We ran GW (G0W0 from PBE) on RbYS2 [R-3m, #166] and found that its calculated minimum direct band gap is 4.472 eV. When β-Si3N4 [P63/m, #176] (+0.75% biaxial strain in the (0001) plane) is calculated with HSE06@PBE, the calculated minimum direct band gap is 6.009 eV. Experiment gives unstrained Si3N4 (γ, spinel, Fd-3m) a band gap of 5.05 eV. When SnSi2O6 [C222, #21] (+2.4% uniaxial strain along [010], other dimensions held) is calculated with HSE06@PBE, the calculated minimum direct band gap is 5.040 eV. When In2GaP3 [I-4m2, #119] (on the lattice of In2GaAs3) is calculated with SCAN, the calculated minimum direct band gap is 0.502 eV. When 4H-SiC [P63mc] (+3% biaxial strain in the (0001) plane) is calculated with TASK, the calculated minimum direct band gap is 4.148 eV. Experiment gives unstrained SiC (3C, F-43m) a smallest direct gap of 6.0 eV (298 K). When BaSrTi2O6 [Cm, #8] (-1.5% uniaxial strain along [010]) is calculated with TPSS, the calculated minimum direct band gap is 2.307 eV. Experiment gives BaSrTi2O6 (alloy, Pm-3m) a smallest direct gap of 3.96 eV (film, optical transmittance). We ran mBJ on ordered GeS0.5Se0.5 [Pmn21, #31] (+3.6% shear strain between [100] and [001]) and found that its calculated minimum direct band gap is 1.628 eV. As measured, unstrained GeS0.5Se0.5 (alloy, Pnma) has a smallest direct gap of 1.38 eV (polarised absorption and photoreflectance). We ran HSE06@PBE on ordered W0.5Mo0.5O3 [P21, #4] (-2.25% uniaxial strain along [010]) and found that its calculated minimum direct band gap is 3.198 eV.